Simulation summary

orthorhombic calcium zirconate, pressure: 4 GPa
functional: DD-r2SCANH
calculated E$_{gap}$: 6.54 eV

InAl3SbAs3 [P3m1], on the lattice of GaAl3SbAs3
functional: r²SCAN
C33: 161.3 GPa
C44: 28.08 GPa
isotropic Poisson ratio (VRH): 0.309
aggregate compressional wave velocity V$_{P}$: 5.296 km s⁻¹
shear sound speed (polycrystalline): 2.784 km s⁻¹
elastic Debye temperature θ$_{D}$: 319.3 K

Mn$_{2}$GeSe$_{4}$ [I$\bar{4}$2m], -0.8% uniaxial deformation along [001]
functional: r²SCAN
remark: doubtful: it relaxed to a cell whose proportions differ from the given one's by over 8%
magnetic moment per atom: 0.00 μB/atom

CdScAu [P$\bar{6}$2m]
functional: r²SCAN
density of electronic states g(E) within roughly 0.2 eV on either side of the Fermi level: 0.697 states/eV per atom

W5Rh [P4/mmm], on the lattice of Cr5Rh
functional: SevenNet-0 (machine-learned potential)
C44: 114.3 GPa
isotropic Poisson ratio (VRH): 0.444
aggregate compressional wave velocity V$_{P}$: 6.186 km s⁻¹
shear sound speed (polycrystalline): 1.972 km s⁻¹
elastic Debye temperature θ$_{D}$: 288.6 K

Mg$_{2}$Cd$_{3}$Se$_{3}$Te$_{2}$ [R3m], biaxially strained by -4.5% in the (10$\bar{1}$0) plane
functional: r²SCAN
CBM effective mass: 0.13 m_e

UTcC$_{2}$ [Pnma]
functional: HSE12
density of electronic states g(E) within roughly 0.4 eV on either side of the Fermi level: 0.567 states/eV per atom

Ti$_{6}$RhPd [Pm$\bar{3}$]
functional: HSE06
density of electronic states g(E) within roughly 0.2 eV on either side of the Fermi level: 1.015 states/eV per atom

LaMnRuP$_{2}$ [C2]
functional: r²SCAN
V/N: 16.9 Å³ per atom

GdOH [R$\bar{3}$m]
functional: GGA-PBEsol
magnetic moment per atom: 2.33 μB/atom

CoPd$_{6}$Al [P4/mmm]
functional: GGA-PBEsol
remark: not the ground state; doubtful
density of electronic states g(E) within roughly 0.4 eV on either side of the Fermi level: 1.106 states/eV per atom

tungsten trisulfide (WS$_{3}$) [P2$_{1}$/c]
functional: r²SCAN
remark: doubtful: it includes the strain energy of another functional's geometry
formation enthalpy: -0.40 eV atom⁻¹

Cu$_{2}$Ag$_{6}$In [Immm]
functional: r2SCAN+rVV10
V/N: 16.2 Å³ per atom

NbPt$_{3}$S$_{3}$Se$_{5}$ [P3m1], +1.5% uniaxial deformation along [0001]
functional: r2SCAN+D3(BJ)
calculated E$_{gap}$: 0.00 eV

PbSiCSn [Pmm2]
functional: PET-OMat-S (machine-learned potential)
remark: without LO-TO splitting
highest Γ-point phonon frequency: 692 1/cm

LiLa$_{2}$AuO$_{2}$Se$_{2}$ [P$\bar{4}$m2]
functional: MACE-MPA-0+D3(BJ) (machine-learned potential)
formation enthalpy: -2.34 eV atom⁻¹

ScB$_{4}$N$_{5}$ [I$\bar{4}$]
functional: MVS
remark: doubtful
CBM effective mass: 1.43 m_e

TiMnPdCd [Pmmm], biaxially strained by -0.75% in the (010) plane
functional: GGA-PBEsol
remark: doubtful
V/N: 15.0 Å³ per atom

cesium lead triiodide (CsPbI$_{3}$) [Cmcm]
functional: LAK
remark: doubtful
CBM effective mass: 0.49 m_e

Mo$_{5}$Co [Cmmm]
functional: OFR2
magnetic moment per atom: 0.35 μB/atom

VWB4 [Pmmm], +2% uniaxial strain along [100]
functional: r²SCAN
maximum distance from W to its first-shell neighbors: 2.367 Å
average transverse strain: -0.467 %

NbMn3Ga2C2 [P3m1], spins alternating (11-20) planes
functional: r²SCAN
remark: doubtful: it includes the strain energy of another functional's geometry
energy referenced to the solution from a ferromagnetic initial guess: 150.9 meV per Mn atom

Ti2Co8NiGa [P3m1]
functional: r²SCAN
remark: doubtful: it includes the strain energy of another functional's geometry
formation enthalpy: -0.09 eV atom⁻¹

Hf$_{3}$Ru$_{4}$Al [R$\bar{3}$m]
functional: r²SCAN
C33: 335.0 GPa
C44: 113.7 GPa
isotropic Poisson ratio (VRH): 0.292
aggregate compressional wave velocity V$_{P}$: 5.273 km s⁻¹
shear sound speed (polycrystalline): 2.860 km s⁻¹
elastic Debye temperature θ$_{D}$: 377.1 K

TiSn$_{3}$Se$_{8}$, 2D form
functional: GGA-PBEsol
density of electronic states g(E) within roughly 0.2 eV on either side of the Fermi level: 0.165 states/eV per atom

CrRh$_{5}$ [P4/mmm]
functional: PET-OMat-S (machine-learned potential)
lowest q = 0 optical phonon frequency ν$_{opt}$ (minus sign if imaginary): 92.90 1/cm

lanthanum oxyorthosilicate (La$_{2}$SiO$_{5}$) [C2/c], biaxially strained by -3% in the (001) plane
functional: GGA-PBEsol
CBM effective mass: 0.73 m_e

Ni7Si [Fm-3m], +1.2% uniaxial strain along [111]
functional: SevenNet-l3i5 (machine-learned potential)
strain energy: 1.290 meV/atom
σ$_{uniaxial}$ (tensile > 0): 3.198 GPa

ruthenium monophosphide (RuP) [Pnma], pressure: 8 GPa
functional: vdW-DF3-opt2
density of electronic states g(E) within roughly 0.2 eV on either side of the Fermi level: 0.528 states/eV per atom

iridium monosilicide (IrSi) [P2$_{1}$/c]
functional: r2SCAN+SOC
density of electronic states g(E) within roughly 0.2 eV on either side of the Fermi level: 0.091 states/eV per atom

ω-molybdenum
functional: SCAN+rVV10
V/N: 15.8 Å³ per atom
observed: Mo (Im-3m): volume = 15.57 Å³/atom (diffraction)

FeCoNi$_{2}$ [I4/mmm], biaxially strained by -2.4% in the (001) plane
functional: AM05
magnetic moment per atom: 1.38 μB/atom